DFT results

We ran PBE on Li2CaGeO4 in I-42m (-1% (001) biaxial strain) and found that its total energy per atom referenced to zero strain is 1.015 meV per atom and its mean in-plane stress (negative in compression) is -1.327 GPa.
When Cs2Cu2TiSe4 in P42/mcm (at 1.5 GPa) is calculated with r²SCANh, the calculated smallest direct gap is 2.430 eV.
We ran PBEsol on HfZrC2 in P4/mmm and found that its a-axis lattice constant is 3.280 angstrom, its c-axis length is 4.637 angstrom, its ρ is 9.778 g/cm³ and its average nearest-neighbor distance is 2.319 angstrom.
When YLuSi2O7 in C2 is calculated with HSE06, the calculated energy gap is 6.57 eV.
We ran PBE on K2TiMoO6 in P4/mmm and found that its ΔEf is -2.36 eV atom⁻¹.
In the lab, unstrained TiO2 (anatase, I41/amd) shows a smallest direct gap of 3.5 eV. When TiO2 in P6222 (+4.5% shear strain between [1-100] and [11-20]) is calculated with HSE06, the calculated smallest direct gap is 5.145 eV.
When YScNb2O8 in P2 (-0.75% (001) biaxial strain) is calculated with MACE-MPA-0 (machine-learned potential), the total energy per atom referenced to zero strain is 1.024 meV per atom and the mean in-plane stress (negative in compression) is -1.717 GPa.
Experiment gives Cd0.5Zn0.5S0.5Se0.5 (wurtzite, P63mc) a band gap of 2.43 eV (film, 300 K, optical transmission). When CdZnSSe in P3m1 (+0.5% (0001) biaxial strain) is calculated with GLLB-SC, the calculated smallest direct gap is 2.137 eV.
When Cu2ZnSnO4 in P-3m1 (at a pressure of 2 GPa) is calculated with PBEsol, the electronic density of states near the Fermi level (within about 0.2 eV) is 0.554 states/eV per atom and the highest spin moment of any atom is 0.003 Bohr magnetons.
In the lab, CuAlO2 (R-3m) shows a volume of 10.04 Å³/atom (diffraction). When CuAlO2 in P4mm is calculated with PBE, the volume is 11.0 A^3/atom.
We ran PBEsol on PbSrPt2O6 in P-6m2 and found that its electron band mass is 0.72 m_e.
When K4CuAgP2 in C2/m (+1% (100) biaxial strain) is calculated with PBEsol, the harmonic mean of the directional hole effective masses is 1.817 m_e, the total energy per atom referenced to zero strain is 0.558 meV per atom and the mean in-plane stress (negative in compression) is 0.399 GPa.
When NaAgClBr in R3m (+0.75% biaxial strain in the (0001) plane) is calculated with PBEsol, the ε⊥ (normal to the (0001) plane) is -0.972 %.
We ran revTPSS on FeMn2CSn in P4/mmm and found that its volume is 11.3 A^3/atom.
When Ga3AlN2As2 in Cmm2 (with the lattice vectors of Ga3AlN2P2) is calculated with PBE, the electronic density of states near the Fermi level (within about 0.2 eV) is 0.114 states/eV per atom.
When CdCoVO4 in Pmmn is calculated with PBE+U, the a-axis lattice constant is 6.032 angstrom, the b-axis length is 11.02 angstrom and the c-axis length is 5.173 angstrom.
In the lab, AlP (F-43m) shows a Knoop hardness of 500 kgf/mm² (zincblende) and a Debye temperature of 687 K (300 K). When zinc-blende AlP in F-43m is calculated with r²SCAN+D4, the Poisson's ratio (Voigt–Reuss–Hill average) is 0.264, the empirically estimated Vickers hardness is 7.867 GPa, the polycrystalline longitudinal sound velocity is 8.275 km s⁻¹, the polycrystalline transverse sound velocity is 4.688 km s⁻¹ and the θD from elastic constants is 569.0 K.
We ran r2SCAN on K2V8O17 in C2/m and found that its net magnetic moment μ is 0.30 μB per atom.
We ran PBEsol on Be3ZnSe4 in R3m and found that its frequency of the lowest Γ-point optical mode (negative values denote imaginary frequencies) is 52.60 cm^-1, its ⟨ε∞⟩ is 6.383, its mean long-wavelength refractive index is 2.526 and its ne − no is 0.022.
We ran HSE06 on a two-dimensional crystal of SnSe2 and found that its calculated energy gap is 1.41 eV.
When RhAl3 in Pm-3m is calculated with PET-MAD-S 1.6 (machine-learned potential) (remark: without LO-TO splitting), the ω_max(Γ) is 392 cm^-1.
We ran PBEsol on wurtzite AlN and found that its frequency of the lowest Γ-point optical mode (negative values denote imaginary frequencies) is 235.8 cm^-1.
When Ge4Si3C in P3m1 is calculated with PBEsol, the ΔEf is 0.32 eV atom⁻¹.
When Ti2Co3Al3 in P-4m2 is calculated with RPBE, the electronic density of states near the Fermi level (within about 0.2 eV) is 0.975 states/eV per atom.
When Zr3TiO8 in C222 is calculated with GLLB-SC (remark: doubtful), the harmonic mean of the directional hole effective masses is 3.695 m_e.
We ran r²SCAN+rVV10 on WHfS3Te in P3m1 (at a pressure of 1.5 GPa) and found that its electronic density of states near the Fermi level (within about 0.2 eV) is 0.384 states/eV per atom.
We ran r2SCAN on RuPt in P4/mmm (-0.8% biaxial strain in the (001) plane) and found that its a-axis lattice constant is 2.693 angstrom, its c-axis length is 3.941 angstrom, its ρ is 17.21 g/cm³, its average nearest-neighbor distance is 2.693 angstrom, its minimum distance from Pt to its nearest neighbors is 2.693 angstrom and its maximum first-shell bond length around platinum is 2.740 angstrom.
As measured, Fe2C (phase not stated) has a formation enthalpy of 20.6 kJ/mol (298 K). We ran MS2 on Fe2C in Pnnm (in the ferromagnetic phase) (remark: doubtful: it includes the strain energy of another functional's geometry) and found that its ΔEf is 0.24 eV atom⁻¹.
We ran PET-OMat-S (machine-learned potential) on Ag2AuBr3 in P-3m1 (remark: without LO-TO splitting) and found that its ω_max(Γ) is 118 cm^-1.
We ran PBE on Co2Pd5Cu21 in P4/mmm and found that its ΔEf is -0.03 eV atom⁻¹.
When HfZrGe2O8 in I-4 (-2% (001) biaxial strain) is calculated with PBEsol, the volume is 10.1 A^3/atom.
We ran PBEsol on Mg2ZnO3 in I4/mmm (+1.6% (001) biaxial strain) and found that its ε⊥ (normal to the (001) plane) is -1.195 %.